First-principles data

CsO$_3$Sb [R-3] by r2SCAN with the gap of HSE06, with independent particles => imaginary part of the film's refractive index at 365 nm 0.00, film n at 365 nm 1.85
Zr5Sb3S [P63/mcm], (0001) surface by PBEsol => work function 3.48 eV
Ca2BiMnO6 [P21/c] by r2SCAN => Young's modulus 189 GPa
Y3CoO6 [Cmc21] by r2SCAN (remark: without scattering by spins) => κ$_L$ along a at 300 K (BTE, r2SCAN) 3.33 W/m·K, BTE-calculated b-direction phonon thermal conductivity κ$_{ph}$ at 300 K in r2SCAN 2.93 W/m·K, κ$_L$,c(300 K) from DFT (r2SCAN) + phonon BTE 4.85 W/m·K, isotopically pure average lattice thermal conductivity at 300 K (r2SCAN, BTE) 3.70 W/m·K, highest principal lattice thermal conductivity (LTC) at 300 K from an r2SCAN phonon BTE calculation 4.85 W/m·K
Ba2TiOF6 [Cc] by r2SCAN => theoretical density 4.89 g/cc, formation energy with respect to competing phases 7 meV/atom, crystal binding energy relative to isolated atoms 5.67 eV per atom
Zn2SnSiN4 [Pmn21] by Boltzmann equation in the hybrid HSE06 => fractional contribution of the wave-like channel to κ$_{ph}$ at T = 300 K (BTE, HSE06 force constants) 0.38 %, ratio of κ$_L$ along the most conductive direction to that along the least conductive at 300 K (Boltzmann transport, HSE06) 1.25, lowest principal lattice thermal conductivity κ$_{lat}$ at T = 300 K with the HSE06 hybrid functional 34.6 W/m·K, mode-averaged relative phonon linewidth ⟨Γ/ω⟩ (HSE06 + BTE, 300 K) 0.68 %, average lattice thermal conductivity at 300 K from the Boltzmann transport equation (HSE06) 39.92 W/m·K
CuLiO (210) surface [I4/mmm] by r2SCAN => surface energy γ 0.63 J m-2
Bi$_3$In$_3$Se$_8$ (01-12) surface [R-3m] by r2SCAN+rVV10 => surface energy γ 0.32 J m-2
Ag$_2$CsNbSe$_4$ [Ama2] by r2SCAN+rVV10 => theoretical density 5.16 g/cc, formation energy with respect to competing phases -10 meV/atom, crystal binding energy relative to isolated atoms 3.89 eV per atom
Ba$_2$O$_6$ReY [Fm-3m] by r2SCAN => average volume per atom 14.7 Å³/atom [expt.: Ba2O6ReY (P21/c): volume = 14.68 Å³/atom (diffraction)]
chalcopyrite ZnGeP2 [I-42d], temperature: 300 by PBEsol => maximum directional κ$_{lat}$ at T = 300 K from the phonon BTE with PBEsol force constants 40.74 W/m·K, directionally averaged isotopically pure lattice thermal conductivity κ$_{lat}$ at 300 K from the Boltzmann transport equation with the PBEsol functional 44.85 W/m·K, four-phonon scattering fraction for heat-carrying phonons at 300 K (BTE, PBEsol) 12.2 %, Λ$_{50}$ (PBEsol phonon BTE, 300 K) 442.6 nm, a-axis lattice thermal conductivity at 300 K (BTE, PBEsol) 40.57 W/m·K, lattice thermal conductivity along the b axis at 300 K from the Boltzmann transport equation with PBEsol 40.57 W/m·K [expt.: thermal conductivity = 35 W/(m K) (single crystal, in the basal plane)]
rhombohedral BiFeO$_3$ [R3c] by r2SCAN+U+rVV10, with HSE06's ε∞ => ε(0) 44.3 [expt.: static permittivity = 30 (298 K, at 1 MHz)]
Cd$_3$STe$_2$ [Cc], temperature: 600, bands: hse06, carriers: electrons, doping: 19 by AMSET without the carriers' screening of phonons (r2SCAN's bands fitted to HSE06's, with spin-orbit coupling) => μ$_n$ at 600 K from AMSET 166 cm²/(V s), AMSET electron mobility along the second-best axis at 600 K 168 cm²/(V s), relative contribution of polar optical phonons to electron scattering in the pure crystal at 600 K 97 %, polar optical phonon scattering rate of electrons in the pure crystal at 600 K 77.1 per ps, electron mobility at n = 10¹⁹ cm⁻³ and 600 K (AMSET) 123 cm²/(V s), electrical conductivity at an electron concentration of 10¹⁹ cm⁻³ and 600 K (AMSET) 198 S/cm
B$_2$Ni$_2$Th [I4/mmm] by r2SCAN => average volume per atom 12.8 Å³/atom
MgSnSb2 [I-42d], gap: HSE06, wavelength: 589, thickness: 500 by r2SCAN+rVV10 with independent particles and HSE06's gap, where absorption reaches 1 per μm => optical absorption edge taken at α = 1 μm⁻¹ 1.14 eV
AgAlTe$_2$ (102) surface [I-42d] by r2SCAN+rVV10 => surface energy γ 0.48 J m-2